First-principles data

| Crystal | Symmetry | Case | lab value | Theory | Remark | top zone-centre optical mode [cm⁻¹] |
|---|---|---|---|---|---|---|
| RbKLi2Se2 | P4mm | - | - | MACE-MPA-0 (machine-learned potential) | without LO-TO splitting | 358 |
| Ca3BSbO3 | P63/mmc | - | - | PET-OMat-S (machine-learned potential) | without LO-TO splitting | 1227 |
| TiPdAu | I4mm | -1% biaxial strain in the (110) plane | - | DFT-HSE06 | without LO-TO splitting | 225 |
| Ni2CuAl3 | Cmmm | - | - | PET-OMat-S (machine-learned potential) | without LO-TO splitting | 330 |
| LaIrCuZn | R3m | on the lattice of SrIrCuZn | - | MACE-MPA-0 (machine-learned potential) | without LO-TO splitting | 203 |
| MgHgZn2Se4 | P-4m2 | - | - | DFT-PBEsol | without LO-TO splitting | 314 |
| Au2Ag8InSb | C2/m | at 2.5 GPa | - | DFT-r2SCAN | without LO-TO splitting | 163 |
| zinc-blende beryllium selenide | - | +2.4% biaxial strain in the (111) plane, other dimensions held | BeSe (F-43m): highest zone-centre phonon 501 cm⁻¹ (film, Raman scattering) | DFT-HSE06 | without LO-TO splitting | 494 |
| VB3 | R-3m | on the lattice of WB3 | - | PET-OMat-S (machine-learned potential) | without LO-TO splitting | 880 |
| TiNbAl2 | Fm-3m | - | - | PET-OMAD-S (machine-learned potential) | without LO-TO splitting | 331 |
| ZrV5C6 | P4/mmm | - | - | PET-MAD-S 1.6 (machine-learned potential) | without LO-TO splitting | 706 |
| Rb5AgC2O6F2 | Pm | - | - | SevenNet-l3i5 (machine-learned potential) | without LO-TO splitting | 1406 |
| Ga5P2As3 | I-4m2 | on the lattice of In5P2As3 | - | GFN1-xTB (tight binding) | without LO-TO splitting | 259 |
| PbYAgS2Se | Cmcm | on the lattice of BaYAgS2Se | - | CAM-B3LYP | without LO-TO splitting | 278 |
| La2ScZrP4 | P2/m | - | - | PET-OMAD-S (machine-learned potential) | without LO-TO splitting | 314 |
| NbSi4C5 | I-4m2 | - | - | DFT-r2SCAN | without LO-TO splitting | 869 |
| C54 niobium disilicide | - | - | - | MACE-MPA-0 (machine-learned potential) | without LO-TO splitting | 358 |
| AgTaCl6 | R-3 | at 1 GPa | - | DFT-PBEsol | without LO-TO splitting | 378 |
| ordered Zn0.5Hg0.5Se | P3m1 | - | - | Stillinger-Weber (force field) | without LO-TO splitting | 321 |
| Cd3Mg2Te5 | Imm2 | - | - | DFT-r2SCAN | without LO-TO splitting | 263 |
| Na3ScO3 | Pm-3m | - | - | DFT-PBEsol | without LO-TO splitting | 457 |
| ScTlGeF6 | P312 | - | - | PET-MAD-S 1.6 (machine-learned potential) | without LO-TO splitting | 475 |
| 2H-cuprous aluminate | P63/mmc | at 4 GPa | CuAlO2 (delafossite, R-3m) at ambient pressure: highest zone-centre phonon 767 cm⁻¹ (powder, Raman spectroscopy) | DFT-r2SCAN | without LO-TO splitting | 882 |
| AgAuSn2 | P4/mmm | on the lattice of AgInSn2 | - | WC | without LO-TO splitting | 77 |
| InB3N3As | P3m1 | - | - | PET-OMAD-S (machine-learned potential) | without LO-TO splitting | 1448 |
| La6P2Se3S | C2 | - | - | PET-OMat-S (machine-learned potential) | without LO-TO splitting | 258 |
| β-magnesium silver antimonide | - | +0.75% biaxial strain in the (100) plane | - | CHGNet 0.3.0 (machine-learned potential) | without LO-TO splitting | 117 |
| Fe2CoPb | F-43m | - | - | PET-OMat-S (machine-learned potential) | without LO-TO splitting | 209 |
| La2Rh4NiPdB2 | I4/mmm | -3% uniaxial strain along [001] | - | DFT-r2SCAN | without LO-TO splitting | 653 |
| Zn2PbSeS3 | Cm | - | - | PET-MAD-S 1.6+D3(BJ) (machine-learned potential) | without LO-TO splitting | 310 |
| TiRh2Al3 | P4/mmm | - | - | PET-OMat-S (machine-learned potential) | without LO-TO splitting | 367 |
| Sc3N2S | Immm | - | - | DFT-PBEsol | without LO-TO splitting | 496 |